DFT results

LDA run on Co4Ti3Fe [Im-3m] (remark: doubtful) finished: mean atomic volume = 11.6 Å^3/atom
LDA run on Ta3Mo2 [R-3m] finished: mean atomic volume = 16.3 Å^3/atom
PET-OMAD-S (machine-learned potential) run on La3Au3SbAs2H3 [R3] finished: mean atomic volume = 19.0 Å^3/atom
HSE06 run on LaYP2 [P4/mmm] finished: mean atomic volume = 25.3 Å^3/atom
LDA run on SiSn [P6_3mc], +2% (0001) biaxial strain finished: mean atomic volume = 27.5 Å^3/atom
PET-MAD-S 1.6 (machine-learned potential) run on SrGa3Si [I4mm] finished: mean atomic volume = 20.7 Å^3/atom
vdW-DF2 run on TaW2MoP4 [Pmm2] finished: mean atomic volume = 16.0 Å^3/atom
optB88-vdW run on Hf2ZnCd [P4/mmm] finished: mean atomic volume = 19.3 Å^3/atom
MACE-MPA-0 (machine-learned potential) run on Ca8CoPt [Fm-3m] finished: mean atomic volume = 35.6 Å^3/atom
PET-OMat-S (machine-learned potential) run on Sb4SeTe5 [C2/m] finished: mean atomic volume = 34.4 Å^3/atom
GFN1-xTB (tight binding) run on In5GaP5Bi [Pmm2] finished: mean atomic volume = 27.8 Å^3/atom
r2SCAN+SOC run on Lu3C2 [P-3m1] finished: mean atomic volume = 18.9 Å^3/atom
rigid-ion Morse (force field) run on Ba5SrZrO8 [Immm] finished: mean atomic volume = 20.5 Å^3/atom
r²SCAN run on Cd2OS [Pnma] finished: mean atomic volume = 18.9 Å^3/atom
HISS run on Ni3In [P6_3/mmc] (remark: doubtful) finished: mean atomic volume = 13.8 Å^3/atom
LDA run on Rb2HfCl4Br2 [I4/mmm] finished: mean atomic volume = 27.4 Å^3/atom
r2SCAN-L run on Ag4SnBi [F-43m] finished: mean atomic volume = 21.7 Å^3/atom
PET-OMAD-S (machine-learned potential) run on CoPtSi4 [P4/mmm] finished: mean atomic volume = 14.0 Å^3/atom
PET-OMat-S (machine-learned potential) run on D019 MoIr3, -0.75% (0001) biaxial strain finished: mean atomic volume = 14.4 Å^3/atom [experimental value: unstrained MoIr3 (P63/mmc): volume = 14.29 Å³/atom (diffraction)]
PBEsol run on Mg2CdZnTe4 [P-4m2] finished: mean atomic volume = 32.2 Å^3/atom
MS0 run on Ba2Au [P-3m1] finished: mean atomic volume = 50.7 Å^3/atom
PBEsol run on GaAlS2Se [Cm], +1.2% uniaxial strain parallel to [010] finished: mean atomic volume = 22.6 Å^3/atom
PET-OMat-S (machine-learned potential) run on TaWMo4 [Cmmm], -2% (010) biaxial strain finished: mean atomic volume = 15.8 Å^3/atom
HSE06 run on Na2AgAsS4 [I-4] finished: mean atomic volume = 23.5 Å^3/atom